Compound	Symmetry	Case	Theory	Calculated band-gap energy [eV]	observed
Ti₃Ir₂NiInAl₂	Amm2	-	PBEsol	0.0	-
PbBiVO₅	P1̄	at 10 GPa	TM	2.6	-
CaSrSb	I4/mmm	-	PBEsol	0.0	-
ordered ZrTa₀.₅Nb₀.₅O₄F	P2	-	DD-r2SCANH	5.8	-
NaRa2O6Br	Fm-3m	-0.5% biaxial strain in the (001) plane	r2SCAN	1.3	-
TiRu₂	Fd3̄m	-	HSE06	0.0	-
ordered KAlSe₁.₅S₀.₅	P1	-	r2SCAN	3.3	-
1T-palladium diselenide	-	at 20 GPa	HSE12s	0.0	PdSe2 (layered pentagonal, Pbca) at ambient pressure: band gap = 0.49 eV (300 K, photoconductor spectral response)
MgScSi₂	P4/mmm	-	HSE06	0.0	-
potassium hexafluoroplatinate(IV)	Fm3̄m	-	HSE12s	5.6	-
Rb3K3TeS2Se3	R3	+1.5% uniaxial strain along [1-100]	LDA	0.6	-
Nb2GaC MAX phase	P63/mmc	+1.5% biaxial strain in the (0001) plane	HISS	0.0	-
ZrVSi	P4/nmm	-	HSE06	0.0	-
CaTlAlS₄	Cmcm	on the lattice of CaInAlS4	mTASK	1.9	-
ordered Cd₀.₅Mg₀.₅S₀.₅Se₀.₅	Pmm2	-	evGW@r2SCAN	3.4	-
Y2ScInN4	Cmmm	+1.2% biaxial strain in the (001) plane	PBE0	2.5	-